Calculated properties

formula & space group & case & theory & remark & result & experimental value \\
\hline
MgNaRb2F6 & I4/mmm & Cs substitutional on Rb (Cs_Rb), site fraction 1/6 & PBEsol & - & substitution energy 0.01 eV & - \\
Ca4Ir4SO13 & C2 & far pair & MACE-MPA-0 (machine-learned potential) & - & interaction energy of the pair (negative for attraction) 0.256 eV & - \\
NiFe4 & R-3m & - & PBEsol+DMFT & - & largest lasting moment of a d shell in the paramagnet 1.852 μB; largest instantaneous moment of a d shell 2.420 μB; mass enhancement of the quasiparticles 3.900 & - \\
AuMgBa2 & R3m & Pb substitutional on Mg (Pb_Mg), site fraction 1/7 & HSE06 & - & substitution energy -0.74 eV & - \\
YGe & Pnma & Al substitutional on Ge (Al_Ge), site fraction 1/16 & r2SCAN & - & density of states within about 0.4 eV of the Fermi level 0.458 states/eV per atom & - \\
Al4In3P2As5 & Cm & - & r2SCAN & - & energy of formation -0.53 eV/atom & - \\
InZn3Ca4(100) surface & I4/mmm & 7.8 Å thick film & r2SCAN & - & surface energy 0.77 J/m2 & - \\
half-Heusler PdZrGe(110) surface & F-43m & 10.8 Å thick film & r2SCAN & doubtful: the gap is so narrow that the bands may be crossed or inverted & calculated band gap 0.06 eV & - \\
Ni4Mo & I4/m & - & r2SCAN & - & volume 11.3 Å³/atom & volume 11.66 Å³/atom (diffraction) \\
AlInCaF6 & P312 & neutral H at an interstitial site (H_i), 27-atom supercell, referenced to the pure elements & LDA & doubtful: it includes the strain energy of another functional's geometry & defect formation energy 1.56 eV & - \\
Rh5FeTi2B2 & P4/mbm & Cu substitutional on Rh (Cu_Rh) (14-fold site), site fraction 1/20 & HSE06 & - & density of states within about 0.4 eV of the Fermi level 0.282 states/eV per atom; spin polarisation near the Fermi level 0.94 %; net spin moment of the cell 16.83 μB; largest spin moment on one atom 3.482 μB & - \\
Pt7MnSi2(100) surface & I4/mmm & 7.9 Å thick film & r2SCAN+rVV10 & not the ground state; doubtful: it includes the strain energy of another functional's geometry & surface energy 2.26 J/m2 & - \\
CoAl11 & P-3m1 & - & PBEsol+SOC & - & density of states within about 0.4 eV of the Fermi level 0.480 states/eV per atom; largest spin moment on one atom 0.562 μB; largest orbital moment on one atom, in size 0.017 μB & - \\
Sn2CdSe3 & I4/mmm & - & LDA & - & density of states within about 0.4 eV of the Fermi level 0.134 states/eV per atom & - \\
Nb4HfN5(100) surface & I4/m & 10.5 Å thick film & r2SCAN & - & surface energy 1.91 J/m2 & - \\
MnCoSb & Fm-3m & Bi substituting for Sb (site 1 of 2), 1 in 8 & r2SCAN & - & lattice constant a 11.72 Å; mean distance from the doped site to its 10 nearest neighbours 2.830 Å; change in volume per atom 1.122 % & - \\
lithium tungstate-IV(001) surface & C2/c & 12.5 Å thick film & LDA & - & electron affinity 3.66 eV & - \\
CaHSBr(11-20) surface & P6_3mc & 10.8 Å thick film & PBEsol & - & electron affinity 2.05 eV & - \\
In2Al2NP3 & P3m1 & - & r2SCAN & - & volume 20.5 Å³/atom & - \\
Sr5Ca3Si4 & Pm & - & HSE06 & - & calculated widest gap near the Fermi level 0.838 eV; calculated gap between filled and empty levels 0.838 eV & - \\
Rh4La2Ge3Si & P-4m2 & neutral Ge-on-Si antisite (Ge_Si), 40-atom simulation cell & vdW-DF3-opt2 & - & density of states within about 0.4 eV of the Fermi level 0.617 states/eV per atom & - \\
zircon-type lutetium orthovanadate & I4_1/amd & Zn substitutional on vanadium (Zn_V), site fraction 1/6 & r2SCAN & - & net spin moment of the cell 3 μB; largest spin moment on one atom 0.572 μB & - \\
palladium silicide (Pd2Si) & P31m & As substitutional on Si (As_Si) (site 2 of 2), site fraction 1/9 & r2SCAN+SOC & doubtful: it includes the strain energy of another functional's geometry & substitution energy 0.62 eV & - \\
AlRh5 & P4/mmm & - & HSE06 & - & calculated band gap 0.00 eV & - \\